* Sn2Ge4Se2Te3S (Cm): DFT (PBEsol) (remark: doubtful: the cell and its end members may not have kept one structure) energy of mixing ΔE_mix (reference states: SnGe2SeTe2 and SnGe2SeS2, both in space group P3m1) 17.05 meV per atom
* Al5 As4 In2 Sb3 (R3m), in the Ga2Al5As4Sb3 lattice: LC-ωPBE calculated minimum vertical band gap 4.966 eV
* F6 In1 Ta1 (Fm-3m): WC effective mass of electrons 3.42 m0
* Hf3 Rh2 Zr1 (P4mm): LAK D(E) averaged from about 0.4 eV below to about 0.4 eV above EF 0.677 states/eV per atom
* B1 Ga1 P2 (P3m1), -1% uniaxial strain parallel to [1-100]: DFT (PBEsol) lowest optical-branch frequency at the BZ center (negative for an imaginary mode) 113.3 cm-1
* Sc2InYN4 (C2/m): DFT (PBEsol) calculated energy gap 0.86 eV
* O4 Si1 Zr1 (I4_1/amd), +1.5% biaxial strain parallel to (110): DFT (r2SCAN) lattice parameter a 6.616 Å, lattice constant c 6.078 Å, mass density 4.579 g/cm³, avg. NN distance rNN 1.715 Å, minimum distance from O to its nearest neighbors 1.631 Å, first-shell O bond distance (max.) 1.631 Å; vs observed: unstrained O4 Si1 Zr1 (tetragonal, I41/amd): density = 4.56 g/cm³ (293 K); unstrained O4 Si1 Zr1 (zircon, I41/amd): a = 6.604, c = 5.979 Å (298 K, X-ray diffraction)
* S5 Sn4 Sr2 Te1 (C2): DFT (r2SCAN) E_f -1.03 eV/atom
* Hg2 Pb1 S4 Zn1 (Pmm2): DFT (PBEsol) cell volume per atom 25.4 Å3/atom
* ZnV2Ga4 (I4/mmm): AM05 cell volume per atom 15.1 Å3/atom
* Au2 In1 O4 (I4_1/a): DFT (r2SCAN) E_f -0.64 eV/atom
* HfZr3Ta4N4 (I4mm): optB86b-vdW D(E) averaged from about 0.4 eV below to about 0.4 eV above EF 0.450 states/eV per atom
* Hf1 N1 Nb2 (P4/nmm): hybrid DFT (HSE06) calculated energy gap 0.00 eV
* As1 Ti2 (P4/nmm), in the Sc2As lattice: MACE-MPA-0 (machine-learned potential) lowest optical-branch frequency at the BZ center (negative for an imaginary mode) 37.40 cm-1
* Ag5 Hf1 (P4/mmm): mBEEF D(E) averaged from about 0.2 eV below to about 0.2 eV above EF 0.516 states/eV per atom
* As1 Cd1 Se1 Tl1 (R3m): DFT (r2SCAN) E_f -0.32 eV/atom
* Cd4 O3 S1 (P-43m): hybrid DFT (HSE06) (remark: doubtful: it includes the strain energy of another functional's geometry) E_f -0.90 eV/atom
* Cs1 K1 Na2 Te2 (P4mm): DFT (r2SCAN) effective mass of electrons 0.26 m0
* Al1 B3 P2 Sb2 (Cmm2): DFT (r2SCAN) E_f 0.15 eV/atom
* Ir1 Pt3 (Pmmm): DFT (r2SCAN) cell volume per atom 15.1 Å3/atom
* Ga1 In1 Sc2 Sr2 (Imma): DFT (r2SCAN) cell volume per atom 30.6 Å3/atom
* Ag4 Al1 Sc1 (F-43m): SevenNet-0 (machine-learned potential) E_f -0.10 eV/atom
* PdAuO2 (P63/mmc): AM05 calculated energy gap 0.00 eV
* Ag1 Cu3 Pt2 (P3m1): EAM (force field) (remark: without LO-TO splitting) top zone-centre optical mode 255 cm-1
* C4 Nb1 Ti1 W2 (Cmm2): DFT (r2SCAN) E_f -0.19 eV/atom
* Cu3 Pt1 Rh2 (Amm2): hybrid DFT (HSE06) D(E) averaged from about 0.2 eV below to about 0.2 eV above EF 0.748 states/eV per atom, G_Hill 67.48 GPa, E_Hill 181.3 GPa, Poisson's ratio (Voigt–Reuss–Hill average) 0.343, longitudinal acoustic velocity (polycrystalline average) 4.761 km s⁻¹, transverse acoustic velocity vT in polycrystalline form 2.326 km s⁻¹
* Hf3 N1 Sc1 (Cmcm): PET-OMAD-S (machine-learned potential) Debye temperature derived from elastic moduli 292.4 K
* chalcopyrite AgGaSe2 (I-42d), at 3 GPa: hybrid DFT (HSE06) calculated minimum vertical band gap 1.520 eV; vs observed: AgGaSe2 (I-42d) at ambient pressure: band gap = 1.8 eV
* Si3C (P3m1): hybrid DFT (HSE06) calculated energy gap 0.00 eV
* stannite Cu2HgSnSe4 (I-42m): N12 cell volume per atom 24.5 Å3/atom; vs observed: volume = 24.25 Å³/atom (diffraction)
* Mo5Pt3 (Cmmm): r²SCAN+SOC E_f -0.20 eV/atom
* Ba2 H2 Se1 (P-3m1), 8 GPa: DFT (LDA) cell volume per atom 21.8 Å3/atom